LaCe7 [Fm-3m] | PET-OMat-S (machine-learned potential) | cell volume per atom 27.3 Å^3/atom
PdPtSTe [R3m] | rev-vdW-DF2 | cell volume per atom 20.1 Å^3/atom
ilmenite-type MgGeO3 [R-3] | rigid-ion Morse (force field) | cell volume per atom 9.9 Å^3/atom [lab value: volume = 9.67 Å³/atom (diffraction)]
In2AlBP4 [Cm] | PBEsol | cell volume per atom 20.3 Å^3/atom
Janus SnSSe | MACE-MPA-0+D3(BJ) (machine-learned potential) | cell volume per atom 24.0 Å^3/atom
ZrSiC2 [P6_3mc] | PBEsol | cell volume per atom 13.2 Å^3/atom
InGaO3 [R32] | LDA | cell volume per atom 11.0 Å^3/atom [lab value: InGaO3 (P63/mmc): volume = 11.42 Å³/atom (diffraction)]
Pd4GeSi3 [Pm] | PET-OMat-S (machine-learned potential) | cell volume per atom 15.5 Å^3/atom
SnGeSi4 [P-1] | PET-OMAD-S (machine-learned potential) | cell volume per atom 22.5 Å^3/atom
In2GaAlN4 [P3m1] | SevenNet-0 (machine-learned potential) | cell volume per atom 13.5 Å^3/atom
SrAgSeF [P4/nmm] | PET-OMAD-S+D3(BJ) (machine-learned potential) | cell volume per atom 18.6 Å^3/atom
Mg2Cd2Zn2S5O [Cm] | SevenNet-l3i5 (machine-learned potential) | cell volume per atom 21.1 Å^3/atom
Mg2STe [Pmn2_1] | PBEsol | cell volume per atom 27.3 Å^3/atom
zinc blende CdSe [F-43m] | PBE | cell volume per atom 29.8 Å^3/atom [lab value: CdSe (P63mc): volume = 28.05 Å³/atom (diffraction)]
InGa2AlP4 [C2] | PBEsol | cell volume per atom 21.4 Å^3/atom
Si3Ge [P-4m2] | optB88-vdW | cell volume per atom 21.2 Å^3/atom
Cu2GaAlO4 [C2/m] | MACE-MPA-0 (machine-learned potential) | cell volume per atom 10.9 Å^3/atom
AuPdSn2 [P-3m1] | PBE | cell volume per atom 22.0 Å^3/atom
Ag2Se [P2_12_12_1] | MACE-MPA-0+D3(BJ) (machine-learned potential) | cell volume per atom 19.5 Å^3/atom [lab value: volume = 19.80 Å³/atom (diffraction)]
Fe4PbAs [P4mm] | PBEsol | cell volume per atom 14.7 Å^3/atom
Ba2TiSnO6 [Fm-3m] | PBEsol | cell volume per atom 13.3 Å^3/atom
HfCoNiSi2 [I-4m2] | PBEsol | cell volume per atom 13.1 Å^3/atom
rock salt GaN [Fm-3m] | PBEsol | cell volume per atom 9.4 Å^3/atom [lab value: GaN (P63mc): volume = 11.52 Å³/atom (diffraction)]
CrSi [P2_13] | SevenNet-0 (machine-learned potential) | cell volume per atom 12.1 Å^3/atom [lab value: volume = 12.33 Å³/atom (diffraction)]